Compound & Space group & System & lab value & Functional & Remark & Result \\
\hline
In2Ga2STe5(010) surface & Cm & 4.2 Å thick film & - & HISS & - & ionization potential 6.36 eV \\
Sc5Al3 & P4/mmm & neutral He in an interstitial position (He_{i}), 32 atoms/cell & - & DFT-r2SCAN & - & largest shift of a host atom 0.170 Å \\
K2LiInAs2 & Cmce & (110) surface, 14.8 Å film & - & DFT-PBEsol & - & ionization potential 3.65 eV \\
zinc selenide (ZnSe) & P42/mnm & (001)-oriented surface, 12.0 Å thick film & ZnSe (F-43m): surface energy 0.6 J/m² ((110) face, fracture energy, fracture experiments) & Stillinger-Weber (force field) & - & surface energy 0.87 J/m2 \\
Sn2Pt2SSe7 & Cm & isolated sheet, 1L nanosheet & - & r2SCAN+rVV10 & - & hole mass (harmonic mean over directions) 0.432 m_e \\
Ca2Ag7Al3 & P2/m & - & - & DFT-PBEsol & - & density of states within about 0.4 eV of the Fermi level 0.409 states/eV per atom \\
hcp Ba & P63/mmc & (0001) surface, 7.1 Å film & - & MS-PBEl & - & surface energy 0.28 J/m2 \\
HgIn4P4S(11-20) surface & R3m & 8.3 Å thick film & - & PET-MAD-S 1.6 (machine-learned potential) & - & surface energy 0.61 J/m2 \\
α-triphosphorus pentanitride & C2/c & Sn substitutional on P (Sn_{P}) (site 1 of 2), 1 out of 12 & - & PBEsol+D3(BJ) & doubtful: the moment doesn't fit the electron count, so bands are partly filled on this k-mesh & net spin moment of the cell 0.876 μB; largest spin moment on one atom 0.082 μB \\
Co2ZnB & P21/m & - & - & DFT-PBEsol & - & volume 9.7 Å³/atom \\
HfZrNbN3 & P-6m2 & Sn substituting for Hf, 1 in 8 & - & DFT-PBEsol & - & density of states within about 0.4 eV of the Fermi level 0.289 states/eV per atom \\
YbSb2O4Br & P4/mmm & - & - & DFT-HSE06 & 4f levels left out & computed band gap 0.00 eV \\
KNaCd2Sb2(11-20) surface & P-3m1 & 4.8 Å thick film & - & DFT (LDA) & - & electron affinity 3.19 eV \\
MnPd4(001) surface & I4/m & 5.9 Å thick film & - & PBEsol+SOC & not the ground state & surface energy 1.87 J/m2 \\
Ca2Mg5As3N2 & I4/mmm & - & - & DFT-r2SCAN & - & lattice constant a 4.222 Å; lattice constant c 23.56 Å \\
yttrium orthoaluminate perovskite & - & - & YAlO3 (P63/mmc): volume 12.34 Å³/atom (diffraction) & r2SCAN+D3(BJ)-ATM & - & volume 10.1 Å³/atom \\